First-principles data

## CdHgS2 (space group P-4m2)
LDA results
remark: doubtful: the gap is so narrow that the bands may be crossed or inverted
calculated smallest direct gap: 0.069 eV

## MgCdTe2 (space group I-42d), +3% uniaxial strain along [001]
GGA-PBE results
calculated smallest direct gap: 1.377 eV

## rhombohedral GeTe, -1% biaxial strain in the (0001) plane
HSE03 results
calculated smallest direct gap: 0.607 eV

## HfO4Ti (space group P-421m), +1.2% biaxial strain in the (001) plane
GGA-PBE results
calculated smallest direct gap: 2.478 eV

## β-BiKS2
GW (G0W0 from PBEsol) results
calculated smallest direct gap: 2.474 eV
measured: BiKS2 (alloy, Fm-3m): band gap 1.23 eV (diffuse reflectance)

## Ge3N8Si2Sn (space group Pm)
HSE06@PBE results
calculated smallest direct gap: 3.611 eV

## Al2Ga3P5 (space group R3m)
HSE results
calculated smallest direct gap: 2.764 eV

## CaO6SrZr2 (space group P4/mmm)
GGA-PBE results
calculated smallest direct gap: 3.632 eV

## cubic CaO3Zr (space group Pm-3m), at 1.5 GPa
LDA results
calculated smallest direct gap: 3.531 eV

## Ba2YNbO6 (space group Fm-3m)
r²SCAN results
calculated smallest direct gap: 3.477 eV
measured: band gap 3.8 eV (powder, diffuse reflectance)

## SnGeO4 (space group I-4m2), -1.2% uniaxial strain along [001]
HSE06@PBE results
calculated smallest direct gap: 3.292 eV

## LuPO4 (space group P21/c)
PBE+D3(BJ) results
calculated smallest direct gap: 5.876 eV
measured: LuPO4 (I41/amd): band gap 8.27 eV (approximate value)